First-principles data

crystal  space group  functional  remark  result  lab value
C15H10ClNOS2  P-1  r²SCAN+rVV10  -  C–H nearest-neighbor distance 1.08 angstrom; C–O nearest-neighbor distance 1.22 angstrom; C–N nearest-neighbor distance 1.30 angstrom; smallest carbon–carbon separation d<sub>min</sub> 1.38 angstrom; C–S nearest-neighbor distance 1.72 angstrom; C–Cl nearest-neighbor distance 1.74 angstrom  -
Sr2RuSbO6  No. 14  DFT-r2SCAN  -  Sb–O nearest-neighbor distance 1.98 angstrom; Ru–O nearest-neighbor distance 2.05 angstrom; Sr–O nearest-neighbor distance 2.49 angstrom  -
LaNbGe  I4/mmm, no. 139  DFT-r2SCAN  -  Drude plasma frequency 2.87 eV; RMS Fermi velocity 3.50 ×10⁵ m/s; ρ·λ 23.2 ×10⁻¹⁶ Ω m²; lowest Drude plasma frequency 1.44 eV; largest principal plasma frequency 3.37 eV; product of resistivity and electron mean free path along the most favourable axis 17.6 ×10⁻¹⁶ Ω m²  -
RbPdRhF<sub>6</sub>  Imma, no. 74  r²SCAN shifted to the HSE06 gap  -  n<sub>a</sub>(589 nm) 1.74; real part of the refractive index for E ∥ b at 589 nm 1.78; refractive index n in the crystallographic c direction at λ = 589 nm 1.75  -
half-Heusler NbCoSb  F-43m, no. 216  r²SCAN + SOC  -  spin-only magnetisation 0.22 T  -
V<sub>6</sub>SnSb  Amm2, no. 38  DFT-r2SCAN  -  spin contribution to the total magnetic moment with SOC 0.25 μB per formula unit  -
Cs3Sr2USe6  C2/m  r²SCAN+rVV10  -  V<sub>zz</sub>(Sr) 2.51 ×10²¹ V/m²; Sr-site field-gradient asymmetry parameter 0.23; absolute value of eQV_zz/h at the strontium nucleus 18.5 MHz; highest Sr NQR frequency 3.07 MHz  -
BaCu2GeS4  I-42m  DFT-r2SCAN  -  theoretical minimum direct band gap 1.11 eV  BaCu2GeS4 (P3121): band gap = 2.47 eV (powder)
HfTiSbAs  P-6m2, no. 187  DFT-r2SCAN  -  density of states at the Fermi level with spin-orbit coupling 0.33 per eV per atom  -
BaRuGe  P4/nmm, no. 129  r²SCAN+rVV10  metallic, and in good metals electrons carry most of the heat  B/G ratio 1.53; speed of sound (longitudinal) 2.98 km/s; v<sub>t</sub> 1.76 km/s; Debye sound velocity v<sub>D</sub> 1.95 km/s; θ<sub>Debye</sub> 198 K; κ<sub>ph</sub>,min 0.42 W/m-K  -
Ba2InTe4  P-1  r²SCAN+rVV10 shifted to the HSE06 gap  -  static index of refraction (electronic only) 2.68; high-frequency dielectric constant 7.21; refractive index n (λ = 589 nm) 2.95; long-wavelength refractive-index anisotropy 0.154; birefringence value (Δn) at λ = 589 nm 0.128; direct optical absorption onset E<sub>onset</sub> at 1 μm⁻¹ 1.22 eV  -
Fe<sub>3</sub>ZnC  R-3m, no. 166  DFT-r2SCAN  -  magnetization M 0.00 μB/atom  -
YPdAuSn  F-43m, no. 216  DFT-r2SCAN  -  Au–Sn nearest-neighbor distance 2.97 angstrom; Pd–Sn nearest-neighbor distance 2.97 angstrom; Y–Pd nearest-neighbor distance 2.97 angstrom  -
LiYbW<sub>2</sub>O<sub>8</sub>  P2/c, no. 13  DFT-r2SCAN  -  magnetization M 0.00 μB/atom  -
Cs<sub>4</sub>RbU<sub>3</sub>O<sub>12</sub>  Im-3m, no. 229  DFT-r2SCAN  -  mean atomic volume 18.6 Å³/atom  -
ZrFe<sub>4</sub>Sb  F-43m, no. 216  DFT-r2SCAN  -  mean Zr Bader volume 13.9 Å³; mean Fe Bader volume 13.2 Å³; mean Sb Bader volume 21.9 Å³  -
CaMg<sub>2</sub>Ti<sub>2</sub>O<sub>7</sub>  Cmc2<sub>1</sub>, no. 36  DFT-HSE06  -  theoretical minimum direct band gap 4.23 eV; theoretical energy gap including spin-orbit interaction 4.20 eV  -
K<sub>2</sub>LiTlSb<sub>2</sub>  Ibam, no. 72  r²SCAN+rVV10  -  formation enthalpy -0.52 eV/atom  -
plumboselite (Pb<sub>3</sub>O<sub>2</sub>(SeO<sub>3</sub>))  -  r²SCAN+rVV10  -  bulk modulus K 40 GPa  -
Ca4Ag3Ga  Pmm2  DFT-r2SCAN  -  V<sub>zz</sub>(Ga) 6.50 ×10²¹ V/m²; Ga-site field-gradient asymmetry parameter 0.41; absolute value of eQV_zz/h at the gallium nucleus 26.9 MHz; highest Ga NQR frequency 13.8 MHz  -
Ti<sub>4</sub>Ta<sub>2</sub>Mo  P-1, no. 2  DFT-r2SCAN  -  mean Ti Bader volume 13.6 Å³; mean Ta Bader volume 22.0 Å³; mean Mo Bader volume 21.3 Å³  -
Ni<sub>2</sub>Au<sub>2</sub>Zn<sub>3</sub>  C2/m, no. 12  DFT-r2SCAN  -  density of states at the Fermi level 0.45 per eV per atom  -
MnGeTeO<sub>6</sub>  P312, no. 149  r²SCAN+U  -  B/G ratio 2.10; speed of sound (longitudinal) 6.32 km/s; v<sub>t</sub> 3.41 km/s; Debye sound velocity v<sub>D</sub> 3.81 km/s; θ<sub>Debye</sub> 504 K; κ<sub>ph</sub>,min 1.4 W/m-K  -
Ba<sub>2</sub>PtAu  Fm-3m, no. 225  DFT-r2SCAN  -  absorptive part of the interband relative permittivity at 0.5 eV 0.08; absorptive part of the interband relative permittivity at 0.75 eV 0.26; absorptive part of the interband relative permittivity at 1 eV 2.9; absorptive part of the interband relative permittivity at 1.25 eV 3.5; absorptive part of the interband relative permittivity at 1.5 eV 3.8; absorptive part of the interband relative permittivity at 2 eV 6.9  -